At the DFT-PBEsol level, tellurium (Pm-3m, no. 221) (-2% uniaxial strain along [110]) shows a volume of 31.2 Å³ per atom. As measured, unstrained Te (P3121) has a volume of 34.00 Å³/atom (diffraction).
At the DFT-PBE level, Bi4PO4Cl (C2/m, no. 12) (-3% biaxial strain in the (001) plane, other dimensions held) shows a mean distance to the nearest neighbour of 2.383 Å, a shortest distance from Bi to its first shell of neighbours of 2.218 Å and a longest distance from Bi to its first shell of neighbours of 2.405 Å.
According to DFT-PBEsol, NiAs-type TiSb (P63/mmc) (+3% uniaxial strain along [0001]) has a mean transverse strain of -1.349 %.
At the SevenNet-0 (machine-learned potential) level, the Y-Zr-Al compound Y2Zr3Al3 (Amm2, no. 38) shows a lowest optical phonon at the zone centre (negative if imaginary) of 57.12 cm⁻¹.
According to DFT (r2SCAN), SnZn2O3 (P3m1) has a formation energy of -1.35 eV per atom.
According to DFT-PBEsol, InB3O6 (C2, no. 5) has a hole mass (harmonic mean over directions) of 2.658 m_e.
According to MACE-MPA-0 (machine-learned potential), the Zr-Mo-Ga-Sn compound Zr3Mo3GaSn (R3, no. 146) (+2.25% uniaxial strain along [1-100], other dimensions held) has an energy relative to the unstrained cell of 7.324 meV/atom and a uniaxial stress, positive in tension of 5.500 GPa.
According to DFT-PBEsol, Cd5Se2Te3 (I-4m2) (at 2 GPa) has a hole mass (harmonic mean over directions) of 0.159 m_e.
According to DFT-PBEsol, ScAlP2 (scandium aluminum phosphide) (P3m1, no. 156) has a volume of 22.9 Å³ per atom.
According to DFT-PBEsol, lead zirconate titanate 50/50 (Pmm2, no. 25) (-1% biaxial strain in the (100) plane) has a lattice constant a of 4.034 Å, a lattice constant b of 7.855 Å, a lattice constant c of 4.221 Å, a density of 8.063 g/cm³, a mean distance to the nearest neighbour of 2.030 Å and a shortest distance from O to its first shell of neighbours of 1.769 Å.
According to PET-OMat-S (machine-learned potential), NiCr2Se4 (nickel chromium selenide) (Fd-3m, no. 227) has a lowest optical phonon at the zone centre (negative if imaginary) of 86.88 cm⁻¹.
According to GW (G0W0@PBE), GeSi2O6 (C2, no. 5) has a calculated band gap of 7.58 eV.
According to SevenNet-l3i5 (machine-learned potential), Sr4HgCdGe2 (strontium mercury cadmium germanide) (R-3m, no. 166) (-1% biaxial strain in the (11-20) plane) has an energy relative to the unstrained cell of 1.004 meV/atom and a mean in-plane stress, positive in tension of -0.549 GPa.
According to DFT-PBEsol, Zn4GeSiO8 (P3m1, no. 156) has a calculated smallest direct gap of 1.878 eV.
At the DFT-PBEsol level, Pb5SSe2Te2 (R3m, no. 160) (-1.2% biaxial strain in the (0001) plane) shows a lattice constant a of 4.330 Å, a lattice constant c of 54.32 Å, a density of 8.367 g/cm³, a mean distance to the nearest neighbour of 3.051 Å, a shortest distance from Se to its first shell of neighbours of 3.043 Å and a longest distance from Se to its first shell of neighbours of 3.057 Å.
At the LAK level, CsBa2PCl2 (P-6m2) shows a volume of 37.8 Å³ per atom.
At the PET-MAD-S 1.6 (machine-learned potential) level, Nb8C3N5 (Pmmm, no. 47) shows a bulk modulus of 261 GPa.
According to PET-MAD-S 1.6 (machine-learned potential), Mg2PbP2 (magnesium lead phosphide) (P-4m2, no. 115) has an elastic constant C11 of 93.03 GPa, an elastic constant C12 of 38.35 GPa, an elastic constant C13 of 32.74 GPa, an elastic constant C33 of 112.8 GPa and an elastic constant C44 of -1.43 GPa.
At the DFT-PBEsol level, Ir2Co3AgAl6 (P-3m1) (remark: doubtful: it includes the strain energy of another functional's geometry) shows a formation energy of -0.57 eV per atom.
According to GW (G0W0@PBEsol), magnesium diiodide (R-3m, no. 166) has a calculated smallest direct gap of 5.269 eV.
At the DFT (r2SCAN) level, Cs2VOF5 (Cmcm) shows a net magnetic moment of 0.00 μB per atom.
At the DFT-PBEsol level, Cu2GeHfO4 (P-3m1, no. 164) shows a density of states within about 0.2 eV of the Fermi level of 0.302 states/eV per atom.
At the HSE06@PBE level, Mg3ZnS2Se2 (I4/mmm, no. 139) shows a calculated band gap of 0.95 eV.
At the LAK level, Ti3Pd4NiSi8 (titanium palladium nickel silicide) (Pm, no. 6) (-1.5% uniaxial strain along [100]) shows a density of states within about 0.4 eV of the Fermi level of 0.377 states/eV per atom.
At the WC level, CdHgZn3S5 (cadmium mercury zinc sulfide) (R3m, no. 160) (+1.6% biaxial strain in the (0001) plane, other dimensions held) shows a mean electron effective mass of 0.11 electron masses.
According to DFT-PBEsol, Ru3Si (Fm-3m) (on the lattice of Fe3Si) has a density of states within about 0.2 eV of the Fermi level of 1.284 states/eV per atom and a mean Fermi velocity of 2.642 10⁵ m/s.
At the DFT (r2SCAN) level, ZrTa7C8 (zirconium tantalum carbide) (P2/m, no. 10) (at 7.5 GPa) shows a volume of 11.1 Å³ per atom.
At the DFT-PBE level, CuPt-type In0.5Ga0.5As (remark: without LO-TO splitting) shows a highest zone-center phonon frequency of 235 cm⁻¹.
At the DFT-PBEsol level, the Mn-Co-Fe compound MnCoFe6 (Pmm2, no. 25) (at 8 GPa) shows a density of states within about 0.2 eV of the Fermi level of 1.151 states/eV per atom.
At the DFT (LDA) level, AuGaAl2Sb4 (gold gallium aluminum antimonide) (Cm, no. 8) (remark: doubtful: it includes the strain energy of another functional's geometry) shows a formation energy of -0.03 eV per atom.
According to PET-OMat-S (machine-learned potential), metallic silver (Im-3m, no. 229) has an elastic constant C11 of 84.33 GPa, an elastic constant C12 of 90.93 GPa and an elastic constant C44 of 51.02 GPa.
According to PBE+D3, ordered GaTe0.75Se0.25 (P-6m2, no. 187) (remark: doubtful: it includes the strain energy of another functional's geometry) has an energy relative to the P3m1 order of -0.092 meV/atom.